Computed values

formula; space group; case; lab value; method; remark; calculated bandgap energy [eV]
CH2ClI; Pna21; +1% biaxial strain in the (001) plane, other dimensions held; -; HSE06+D3(BJ); -; 4.72
tetragonal Mg₂SnSiN₄; I4̄2m, #121; +0.5% strain applied along the [001] axis; -; DSH; -; 3.25
tetragonal LaMnGe; P4/nmm, #129; uniaxially strained by +2% along [001], zero transverse strain; -; HSE06 hybrid DFT; -; 0.00
orthorhombic Al₄Se₄TeS; Pmm2, #25; under biaxial strain of -1.5% in the (100) plane; -; evGW@r2SCAN; -; 4.05
triclinic C₁₀HgMn₂O₁₀; P1̄, #2; -; -; HSE06 hybrid DFT; -; 3.76
trigonal Nb₄Mo₃Ni₂; P3̄m1, #164; -2.25% strain applied along the [11̄00] axis; -; HISS; -; 0.00
monoclinic benzene (C₆H₆); -; -; -; DD-r2SCANH; -; 7.12
SiSb4Se7; P-3m1; -; -; r2SCANh; doubtful; 0.44
hexagonal NaNbO₂; P6̄m2, #187; -; -; HISS+SOC; -; 2.51
hexagonal Pt₂Ge; P6₃/mmc, #194; -; -; HSE06 hybrid DFT; -; 0.00
orthorhombic LaAuOS; Cmme, #67; -; -; evGW0@PBEsol; -; 1.35
Sr3Ag2Zn2Sb4; P-3m1; +2.25% shear strain between [1-100] and [0001]; -; HSE06 hybrid DFT; -; 0.00
Mg2SnCdSe4; C2/m; -1.5% biaxial strain in the (010) plane; -; B3LYP; -; 1.27
VMoSi3C5; P3m1; on the lattice of TaMoSi3C5; -; r2SCAN meta-GGA; -; 0.00
orthorhombic Sr₄SeTe₃; Cmmm, #65; fixed Ca₄SeTe₃ cell; -; SCAN+rVV10; -; 1.63
trigonal BaSrRh₂O₆; P3m1, #156; +3.6% equibiaxial strain in (0001), other strain components zero; -; PBEsol+DMFT; -; 0.00
SrLa2Se2F4; I4/mmm; on the lattice of SrLa2S2F4; -; DFT (PBEsol); -; 1.17
monoclinic LuNbSe₄; C2/c, #15; under biaxial strain of -0.5% in the (001) plane; -; HSE06 hybrid DFT; -; 0.29
tetragonal TiRh; P4/mmm, #123; under biaxial strain of -1% in the (001) plane; unstrained TiRh (phase not stated): band gap 0 eV (a metal, no gap); GW (G0W0@PBEsol); -; 0.00
trigonal VMo₃S₇Se; P3m1, #156; fixed TaMo₃S₇Se cell; -; r2SCAN+D3(BJ); -; 0.00
rhombohedral InGa₄Al₂Sb₇; R3m, #160; -4.5% equibiaxial strain in (0001), other strain components zero; -; r2SCAN meta-GGA; -; 0.44
LTO La₂NiO₄; -; pressure: 10 GPa; La2NiO4 (Cmce) at ambient pressure: band gap 4.0 eV (charge-transfer gap from optical and X-ray absorption spectra); r2SCAN meta-GGA; -; 0.00
rhombohedral GaAl₃P₃As; R3m, #160; -; -; HISS+SOC; -; 2.22
orthorhombic Mg₂CdHg₂Te₅; C222, #21; -; -; CAM-B3LYP; -; 3.92